Simulation summary

Within SCAN, rhombohedral In4ZnP4Te (space group R3m, No. 160) is found to have a computed min. direct gap of 0.728 eV.
Li2PdBr6 (space group R-3) was studied in HSE12, where its computed min. direct gap equals 2.419 eV.
Within DD-r2SCANH, rhombohedral perovskite AlBiO3 (under biaxial strain of +1% in the (11-20) plane, other dimensions fixed) is found to have a computed min. direct gap of 4.901 eV.
Within DSH, orthorhombic carbon disulfide (CS2) (space group Cmce, No. 64) (+4.5% biaxial strain parallel to (010)) is found to have a computed min. direct gap of 6.241 eV.
Within HSE, monoclinic AgLuTeSe (space group P2/m, No. 10) is found to have a computed min. direct gap of 1.542 eV.
In3Al2As4Sb (space group R3m) (on the lattice of In3Al2P4Sb) was studied in HSE, where its computed min. direct gap equals 1.219 eV.
Within HSE, monoclinic HfLi2K2S4 (space group C2/m, No. 12) (constrained to the K2Li2HfSe4 lattice) is found to have a computed min. direct gap of 2.700 eV, a G_Hill of 13.77 GPa, an isotropic Young's modulus in the Voigt–Reuss–Hill (VRH) scheme of 33.30 GPa, a Poisson's ratio (Hill) of 0.209, a v_L (polycrystal) of 3.520 km/s and a polycrystalline transverse sound velocity of 2.135 km/s.
Within HSE, rhombohedral Al7Sb5As2 (space group R3m, No. 160) is found to have a computed min. direct gap of 1.149 eV.
monoclinic C8H18N2O4 (space group C2/m, No. 12) (at 6 GPa) was studied in HSE06+D3(BJ), where its computed min. direct gap equals 6.454 eV.
hexagonal neon (Ne) (space group P6_3/mmc, No. 194) (at 8 GPa) was studied in r2SCAN+D3(BJ), where its computed min. direct gap equals 14.44 eV. In the lab, Ne (solid, Fm-3m) at ambient pressure shows a band gap of 21.58 eV.
LiLa2TaO6 (space group P21/c) (+1.2% shear strain between [100] and [010]) was studied in HSE, where its computed min. direct gap equals 5.671 eV, its strain energy per atom equals 0.267 meV atom⁻¹ and its tangential stress equals 0.551 GPa.
Within HSE, wurtzite zinc telluride (-3% biaxial strain parallel to (11-20)) is found to have a computed min. direct gap of 2.124 eV, a directionally averaged hole effective mass (harmonic mean) of 0.334 m_0, a strain energy per atom of 15.29 meV atom⁻¹ and an average in-plane stress (tensile positive) of -2.733 GPa. When ZnTe (P63mc) is measured, the band gap is 2.3 eV (nanostructure, micro-photoluminescence of single nanowires at room temperature). When unstrained ZnTe (phase not stated) is measured, the hole mass is 0.6 m_e (directional geometric average mass).
orthorhombic ZrCu2Se2Te (space group Imm2, No. 44) was studied in r2SCAN+rVV10, where its computed min. direct gap equals 0.544 eV.
monoclinic chlorine (Cl) (space group P2_1/c, No. 14) was studied in HSE06+D3 (remark: doubtful: it relaxed to a cell whose proportions differ from the given one's by over 8%), where its computed min. direct gap equals 4.447 eV.
hexagonal NaAs4N3O6 (space group P6/mmm, No. 191) was studied in vdW-DF-C09, where its computed min. direct gap equals 3.358 eV.
rhombohedral Al5In2P3As4 (space group R3m, No. 160) (at 4 GPa) was studied in HSE, where its computed min. direct gap equals 2.085 eV.